Simulation summary

r²SCAN predicts that the Y-Ag-Zn compound YAg2Zn2 in I4/mmm, tetragonal ((110) biaxial strain, ε = -1.2%) (remark: without LO-TO splitting) has a top zone-centre optical mode of 240 cm⁻¹.
PET-OMAD-S (machine-learned potential) gives Pb3Zn3Se5Te in P3m1, trigonal an enthalpy of formation of -0.40 eV per atom.
GGA-PBEsol predicts that ordered Rb0.5Na0.5MgP in P4mm, tetragonal (remark: without LO-TO splitting) has a top zone-centre optical mode of 347 cm⁻¹.
LDA predicts that lithium cadmium nitride (Li4CdN2) in R-3m, rhombohedral has a softest optical mode frequency at q = 0 (negative if unstable) of 160.4 cm⁻¹.
r²SCAN+D3(BJ) predicts that Ba4SbTe2Cl in I4/mmm, tetragonal has an enthalpy of formation of -2.03 eV per atom.
HSE03+SOC predicts that HfZr5C3N3 in P3m1 (on the lattice of HfNb5C3N3) has a density of states N(E) averaged over approximately EF ± 0.4 eV of 0.188 states/eV per atom.
GGA-PBEsol gives tantalum zinc silicide (TaZnSi2) in P4/mmm, tetragonal a softest optical mode frequency at q = 0 (negative if unstable) of 69.85 cm⁻¹.
rVV10 gives ordered Ga0.5Al0.5Te0.125Se0.875 in P3m1, trigonal ([11-20] axis strained uniaxially by +2%) an E_strained − E_unstrained of 2.404 meV/atom and a uniaxial normal stress (compression negative) of 1.411 GPa.
PET-OMat-S (machine-learned potential) gives magnesium cyanamide in R-3m, rhombohedral a relative energy E_rel (reference: P63/mmc structure) of 0.44 meV/atom.
GGA-PBEsol gives YGaCO in R-3m, rhombohedral ([1-100] axis strained uniaxially by -4.5%) a static dielectric constant ε0 of 20.2.
LDA predicts that the Zn-La compound ZnLa2 in P4/mmm, tetragonal (remark: doubtful: it includes the strain energy of another functional's geometry) has an enthalpy of formation of -0.17 eV per atom.
BEEF-vdW predicts that scandium hafnium tantalum oxide (ScHfTaO6) in P42nm, tetragonal ([100] axis strained uniaxially by +4.5%) has a calculated Eg of 3.44 eV.
GGA-PBEsol gives barium magnesium bismuth bromide (BaMgBiBr) in R-3m, rhombohedral an elastic constant C13 of 22.03 GPa, an elastic constant C33 of 38.29 GPa, an elastic constant C44 of 21.03 GPa, a Poisson's ratio (Voigt–Reuss–Hill average) of 0.279, a longitudinal wave speed cL in a polycrystal of 3.086 km s⁻¹ and a speed of sound (shear waves, polycrystal) of 1.708 km s⁻¹.
r²SCAN predicts that face-centered cubic iridium ((111) biaxial strain, ε = -1.6%) has a ρab (phonon-limited, 300 K) of 4.266 μΩ·cm, a phonon-limited resistivity along the c axis at 300 K of 4.252 μΩ·cm, an electron-phonon mass enhancement parameter λ of 0.410 and an electron mean free path (EMFP) at 300 K of 9.279 nm. As measured, unstrained Ir (Fm-3m) has a resistivity of 5.3 μΩ cm (293 K). As measured, unstrained Ir (ccp, Fm-3m) has a resistivity of 4.71 μΩ cm (273 K). As measured, unstrained Ir (fcc, Fm-3m) has an electron–phonon coupling constant of 0.35.
r²SCAN gives the Nb-V-Pd compound NbVPd2 in P4/mmm, tetragonal a calculated Eg of 0.00 eV.
PET-OMAD-S+D3(BJ) (machine-learned potential) predicts that stishovite (SiO2) in P42/mnm (-1% uniaxial strain along [100]) has a V/N of 7.7 Å³/atom. In the lab, unstrained SiO2 (P42/mnm) shows a volume of 7.77 Å³/atom (diffraction).